K$_{2}$ReI$_{6}$ (Fm$\bar{3}$m) / DFT-PBEsol (remark: not the ground state) / net magnetic moment: 0.33 μB per atom
Cd$_{2}$Bi (P6$_{3}$/mmc) / r2SCAN+SOC (remark: doubtful) / density of states within about 0.2 eV of the Fermi level: 0.496 states/eV per atom
NbO (Pm$\bar{3}$m), +1% isotropic strain within the (001) plane / DFT-PBEsol / volume: 12.5 Å³ per atom [lab value: unstrained NbO (Pm-3m): volume = 12.44 Å³/atom (diffraction)]
Rb$_{3}$NaMg$_{4}$F$_{12}$ (Im$\bar{3}$m) / DFT-PBE (remark: doubtful) / hole mass (harmonic mean over directions): 2.663 m_e
CsGaTe2 (C2/c), -2% biaxial strain in the (010) plane / DFT-PBEsol / theoretical smallest direct gap: 1.487 eV
K$_{2}$AgFeF$_{6}$ (Fm$\bar{3}$m) / DFT-r2SCAN (remark: not the ground state; doubtful) / hole mass (harmonic mean over directions): 1.417 m_e
PaCl4 (I41/amd), on the lattice of PaBr4 / MACE-MPA-0 (machine-learned potential) (remark: without LO-TO splitting) / highest zone-center phonon frequency: 254 cm⁻¹
Li2TaNbO6 (R3), -2.25% biaxial strain in the (11-20) plane / vdW-DF-cx / mean electron effective mass: 0.98 electron masses
Ru$_{3}$NiGeSi$_{3}$ (Pm) / PET-OMat-S (machine-learned potential) / lowest optical phonon at the zone centre (negative if imaginary): 117.0 cm⁻¹
PbSc2TiO6 (R32), at 3 GPa / DFT-HSE06 / theoretical smallest direct gap: 2.929 eV
GeSi$_{11}$ (Pmm2) / DFT (LDA) / hole mass (harmonic mean over directions): 0.206 m_e
K$_{2}$Sn$_{2}$Se$_{5}$ (C2/c) / PBE0@PBE / theoretical band gap: 2.27 eV